Computed values

Calculations on HgZnSeTe [R3m] (-1% uniaxial strain along [0001]) with PBE0 yield a calculated minimum vertical band gap of 1.120 eV. With rev-vdW-DF2, we obtain for O6 Ti3 V1 [R3, no. 146] a highest spin moment of any atom of 1.640 Bohr magnetons. With DFT (LDA), we obtain for chalcopyrite CuGaS2 ((100) in-plane biaxial strain of -1.2%) a calculated minimum vertical band gap of 0.809 eV. In experiments on unstrained CuGaS2 (chalcopyrite, I-42d), the band gap is 2.43 eV (direct). Calculations on Ba1 O6 Ru1 Sr1 Ti1 [P4mm, no. 99] ((110) in-plane biaxial strain of -0.75%) with DFT-PBE (remark: doubtful) yield a spin polarization near the Fermi level of 9.82 % and a highest spin moment of any atom of 0.236 Bohr magnetons. With DFT (LDA), we obtain for D023 TiAl3 [I4/mmm] an electronic DOS in a window of about ±0.2 eV centered on the Fermi energy of 0.350 states/eV per atom. With PET-OMat-S (machine-learned potential), we obtain for C2 Cs2 Pt1 [P-3m1, no. 164] a mean atomic volume of 30.0 Å³ per atom. Experiment gives it a volume of 28.71 Å³/atom (diffraction). Calculations on O2 Zr1 [P42/nmc, no. 137] with DFT (LDA) (remark: without LO-TO splitting) yield a top zone-centre optical mode of 662 1/cm. As measured, it has a highest zone-centre phonon of 648 cm⁻¹ (tetragonal, powder, Raman spectroscopy). With DFT-PBE, we obtain for Ag1 O1 [P42/mmc, no. 131] ((001) in-plane biaxial strain of -0.8%) a mean atomic volume of 15.1 Å³ per atom. When unstrained Ag1 O1 (C2/c) is measured, the volume is 13.31 Å³/atom (diffraction). With PBE+U, we obtain for Al4 Ba6 Gd2 O15 [C2, no. 5] a unit cell dimension a of 18.52 Å, a b lattice parameter of 5.989 Å, a cell parameter along the c axis of 7.952 Å and a β (conventional cell) of 91.40 °. Calculations on ZrSSe [P3m1] with PBE+D3(BJ) yield a calculated electronic band gap of 0.42 eV. As measured, ZrSSe (P-3m1) has a band gap of 1.46 eV (single crystal, n-type, approximate). Calculations on cubic BaSnO3 [Pm-3m] with PBE0@PBE yield a calculated minimum vertical band gap of 3.662 eV. In the lab, BaSnO3 (Pm-3m) shows a smallest direct gap of 3.57 eV (cubic perovskite, single crystal, 300 K, STEM-EELS). With DFT (r2SCAN), we obtain for B1 In1 P2 [P3m1, no. 156] (uniaxial strain ∥ [0001]: +1%) a unit cell dimension a of 3.637 Å, a cell parameter along the c axis of 6.379 Å, a volumetric mass density of 4.262 g/cm^3, a nearest-neighbor distance averaged over all atoms of 2.141 Å, a shortest B–neighbor distance in the first coordination shell of 1.965 Å and a longest B–neighbour distance in the first coordination sphere of 2.191 Å. With DFT-PBEsol, we obtain for ZrMoN2 [P-3m1] (at 7.5 GPa) an electronic DOS in a window of about ±0.2 eV centered on the Fermi energy of 0.310 states/eV per atom. Calculations on Li4In2GaSb [R-3m] with WC yield an electronic DOS in a window of about ±0.2 eV centered on the Fermi energy of 0.313 states/eV per atom. With DFT (LDA), we obtain for Sc3GaO6 [R3] (at 12 GPa) an electron effective mass m* of 1.92 mₑ. With DFT-PBEsol, we obtain for Fe2Si3 [P-4c2] a frequency of the lowest Γ-point optical mode (negative values denote imaginary frequencies) of 57.03 1/cm. With rSCAN, we obtain for W [Im-3m] an electronic DOS in a window of about ±0.2 eV centered on the Fermi energy of 0.402 states/eV per atom, an average vF of 8.705 10⁵ m/s, a shear modulus (VRH average) of 156.7 GPa, a modulus of elasticity (Hill average) of 405.6 GPa, an elastic stiffness c11 of 568.0 GPa and an elastic stiffness c12 of 209.0 GPa. When it is measured, the shear modulus is 151.4 GPa (single crystal, maximum over crystal directions), the Young's modulus is 407 GPa (wire), the C11 is 501 GPa (bcc) and the C12 is 198 GPa (bcc). Calculations on SnPtSSe3 [P3m1] with DFT (LDA) (remark: doubtful: it includes the strain energy of another functional's geometry) yield an enthalpy of formation of -0.40 eV atom⁻¹. Calculations on Al2 La1 O6 Y1 [I-42m, no. 121] (uniaxial strain ∥ [100]: -1.6%) with DFT-PBEsol yield a cell parameter along the c axis of 7.585 Å, a volumetric mass density of 6.057 g/cm^3, a nearest-neighbor distance averaged over all atoms of 1.989 Å, a shortest Y–neighbor distance in the first coordination shell of 2.326 Å, a longest Y–neighbour distance in the first coordination sphere of 2.637 Å and a mean transverse normal strain of 0.373 %. With SevenNet-l3i5 (machine-learned potential), we obtain for LaTi2ScO6 [Cm] an enthalpy of formation of -3.03 eV atom⁻¹. With PET-OMat-S (machine-learned potential), we obtain for CoFeN2 [P-4m2] (+1.6% biaxial strain in the (001) plane) (remark: without LO-TO splitting) a top zone-centre optical mode of 611 1/cm. Calculations on C1 Ge7 Si8 [C2, no. 5] ((001) in-plane biaxial strain of -0.75%) with DFT (r2SCAN) yield a hole effective mass (harmonic mean over directions) of 0.225 mₑ. Calculations on RbCaScN2 [P-4m2] with DFT-PBE yield a frequency of the lowest Γ-point optical mode (negative values denote imaginary frequencies) of -39.62 1/cm. With DFT (LDA), we obtain for As2 Sc2 Se2 Zr1 [Pmmm, no. 47] ((001) in-plane biaxial strain of +2%) a longest Sc–neighbour distance in the first coordination sphere of 2.700 Å and a strain perpendicular to the (001) plane of -0.507 %. Calculations on matlockite-type BaFI [P4/nmm, no. 129] with PBEsol+D3(BJ) (remark: doubtful) yield a hole effective mass (harmonic mean over directions) of 0.861 mₑ. With DFT-PBE, we obtain for Pb1 Sb1 [P-6m2, no. 187] an electronic DOS in a window of about ±0.2 eV centered on the Fermi energy of 0.573 states/eV per atom and an average vF of 10.53 10⁵ m/s. With DFT-PBEsol, we obtain for rock salt SiC [Fm-3m, no. 225] a mean atomic volume of 8.2 Å³ per atom. Measurements on SiC (R3m) find a volume of 10.33 Å³/atom (diffraction). Calculations on Br2 Cu1 F1 V1 [P2/m, no. 10] with DFT (r2SCAN) yield a highest spin moment of any atom of 2.661 Bohr magnetons. Calculations on zinc blende BP [F-43m, no. 216] with DFT (LDA) yield an enthalpy of formation of -0.45 eV atom⁻¹. In experiments on BP (F-43m), the formation enthalpy is -27.6 kcal/mol (cubic, 298 K). Calculations on Ge8 S1 Se4 Te3 [Pm, no. 6] (+4.5% strain along [010], no Poisson relaxation) with rev-vdW-DF2 yield a hole effective mass (harmonic mean over directions) of 0.439 mₑ, an E_strain of 11.76 meV atom⁻¹ and a uniaxial stress (tension positive) of 3.303 GPa. Calculations on Nb1 Y1 [Cm, no. 8] with DFT-PBE yield an electronic DOS in a window of about ±0.2 eV centered on the Fermi energy of 1.343 states/eV per atom. Calculations on O1 Se1 Zn2 [P3m1, no. 156] with DFT-PBE yield an enthalpy of formation of -0.86 eV atom⁻¹.